| formula | space group | system | functional | result | experiment |
|---|---|---|---|---|---|
| HfWO5 | Amm2 | - | DFT (LDA) | average volume per atom 13.8 A^3/atom | - |
| Bi$_{2}$ScAlO$_{6}$ | No. 123 | - | MACE-MPA-0 (machine-learned potential) | average volume per atom 12.4 A^3/atom | - |
| SnZrTe$_{4}$ | - | two-dimensional crystal, in-plane strain: +2%, biaxial | PET-OMat-S (machine-learned potential) | E(ε) − E(0) 5.254 meV/atom; mean normal membrane stress (tension positive) 0.825 N/m | - |
| ordered Ge$_{2}$Sn$_{0.5}$Si$_{0.5}$N$_{4}$ | No. 160 | - | revPBE | calculated band gap E$_{g}$ 1.30 eV | - |
| cubic AgTaO$_{3}$ | - | (001) biaxial strain, ε = +4.5% | PET-OMat-S (machine-learned potential) | E(ε) − E(0) 63.72 meV/atom; mean in-plane stress σ$_{∥}$ (positive = tensile) 16.12 GPa | - |
| Ag2I3 | R-3c | - | DFT-PBEsol | lattice parameter a 7.298 Å; length of lattice vector c 19.76 Å; calculated density 6.522 g/cm³; mean NN distance 2.911 Å | - |
| Sr$_{2}$Cu$_{3}$O$_{4}$Br$_{2}$ | No. 139 | - | DFT-PBEsol | lattice parameter a 5.449 Å; length of lattice vector c 13.36 Å; calculated density 4.937 g/cm³; mean NN distance 2.273 Å; shortest Sr nearest-neighbour distance 2.602 Å; maximum distance from Sr to its first-shell neighbors 2.602 Å | a = 5.489, c = 13.306 Å (diffraction) |
| 3C-SiC | No. 216 | - | DFT-PBEsol | calculated smallest direct gap 4.444 eV | smallest direct gap = 6.0 eV (3C, 298 K) |